Calculated properties

Ti2Ta2In (R-3m) by DFT (r2SCAN) → volume per atom 18.2 Å^3/atom
La₂NBr (P6₃/mmc) by DFT (r2SCAN) → volume per atom 23.4 Å^3/atom
scheelite-type BaMoO4 (I41/a) by vdW-DF-cx → volume per atom 16.5 Å^3/atom; vs expt.: volume 16.67 Å³/atom (298 K, diffraction)
Ni₄Pr₃Ge₄ (Immm) by DFT (r2SCAN) → volume per atom 18.8 Å^3/atom